DFT results

## BiPa2S6 in C2/m
r2SCAN+rVV10 results
remark: the magnetic order is undecided
largest atomic moment: 0.45 μB
magnetisation: 0.06 T
size of the spin polarisation at Fermi level: 100 %
lead of parallel spins over the best other order: 0.0 meV per magnetic atom

## ZnO in P42/mcm
DFT-r2SCAN results
density: 4.94 g/cm³
cohesive energy: 3.37 eV/atom
measured: ZnO (P63mc): cohesive energy = 3.7735 eV per atom (atomisation enthalpy at 298 K); ZnO (zincite, P63mc): density = 5.6 g/cm³

## Cr3Ni3Pd intermetallic in Imm2
DFT-r2SCAN results
calculated band gap: 0.00 eV

## molybdenum iron silicide (Mo2Fe3Si) in P63/mmc
DFT-r2SCAN results
largest atomic moment: 2.48 μB
magnetisation: 1.13 T
size of the spin polarisation at Fermi level: 9 %
lead of parallel spins over the best other order: 15 meV per magnetic atom

## Ga3ZrO6 in R-3
DFT-r2SCAN results
density: 5.38 g/cm³
energy above competing phases: 153 meV/atom
cohesive energy: 5.49 eV/atom

## Cu2PdGeO5 in P2/m
DFT-r2SCAN results
volume: 10.6 Å³ per atom

## beryllium aluminum vanadium oxide (Be3AlV2O8) in P21/m
r2SCAN+U results
shear modulus: 123 GPa
Young's modulus: 309 GPa

## Sr2Zn2SiN4 in P-1
DFT-r2SCAN results
formation energy: -0.72 eV per atom

## lithium manganese fluoride (Li2Mn2F7) in P-1
r2SCAN+U results
volume: 12.6 Å³ per atom

## Heusler Co2FeGe in Fm-3m
DFT-r2SCAN results
energy given off on taking up solid S: 0.82 eV per S atom
mass that the first step takes up as S: 43.4 %

## NiRhSe4 in P21/c
DFT-r2SCAN results
density: 7.26 g/cm³
energy above competing phases: 32 meV/atom
cohesive energy: 3.76 eV/atom
states at Fermi level: 0.53 per eV per atom

## indium niobium oxide (In2NbO5) in Pbcn
DFT-r2SCAN results
volume: 13.8 Å³ per atom

## NiTeO3 in Pnma
r2SCAN+U results
density: 6.63 g/cm³
energy above competing phases: 44 meV/atom

## manganese iron hafnium nitride (MnFeHfN3) in Cmc21
DFT-r2SCAN results
largest atomic moment: 3.43 μB
magnetisation: 0.00 T

## ordered ScSn0.5Si0.5Se3 in C2/c
r2SCAN+rVV10 results
volume: 27.1 Å³ per atom

## TiVCo in P4/nmm
DFT-r2SCAN results
largest atomic moment: 1.37 μB
magnetisation: 0.00 T
size of the spin polarisation at Fermi level: 0.00 %
lead of parallel spins over the best other order: -6.8 meV per magnetic atom

## magnesium manganese oxide (MgMn3O4) in P-43m
r2SCAN+U results
bulk modulus: 120 GPa

## titanium niobium molybdenum telluride (Ti2Nb7MoTe16) in P-6m2
DFT-r2SCAN results
remark: the magnetic order is undecided
magnetic moment: 0.08 μB per atom

## hafnium oxide (Hf3O5) in Cc
DFT-r2SCAN results
formation energy: -3.50 eV per atom

## iron chromium telluride (FeCrTe5) in P21/c
r2SCAN+rVV10 results
calculated band gap: 0.00 eV

## Y2RuO6 in C2/c
DFT-r2SCAN results
largest atomic moment: 0.78 μB
magnetisation: 0.00 T
lead of parallel spins over the best other order: -16 meV per magnetic atom

## CsSc3In3NO2F20 in P-1
DFT-HSE06 results
calculated least direct gap: 5.48 eV

## copper magnesium oxide (Cu4MgO3) in C2/c
DFT-r2SCAN results
formation energy: -1.02 eV per atom

## Mg2BO4H in P21
r2SCAN+rVV10 results
shear modulus: 23 GPa
Young's modulus: 53 GPa

## gold hafnium oxide (Au2Hf2O5) in C2
DFT-r2SCAN results
density: 10.97 g/cm³
energy above competing phases: 113 meV/atom
cohesive energy: 6.20 eV/atom

## cesium magnesium germanide (Cs6MgGe8) in Fmm2
DFT-HSE06 results
calculated least direct gap: 1.88 eV
calculated band gap with spin-orbit coupling: 1.86 eV
density: 4.04 g/cm³
energy above competing phases: -24 meV/atom

## ZnNiO2 in Fd-3m
r2SCAN+U results
bulk modulus: 203 GPa

## aluminum selenide (Al2Se3) in Cmc21, no spin
r2SCAN+rVV10 results
volume: 24.5 Å³ per atom
measured: Al2Se3 (Cc): volume = 24.63 Å³/atom (diffraction)

## titanium technetium oxide (Ti3Tc2O10) in I41md
r2SCAN+U results
calculated band gap: 0.98 eV

## cobalt oxide (Co2O3) in R-3c
r2SCAN+U results
density: 6.49 g/cm³
energy above competing phases: 44 meV/atom
measured: Co2O3 (hexagonal): density = 5.18 g/cm³

## SiSb4 in R-3m
r2SCAN+rVV10 results
volume: 26.3 Å³ per atom

## Zn2AlO6As in P2/c
r2SCAN+rVV10 results
volume: 10.3 Å³ per atom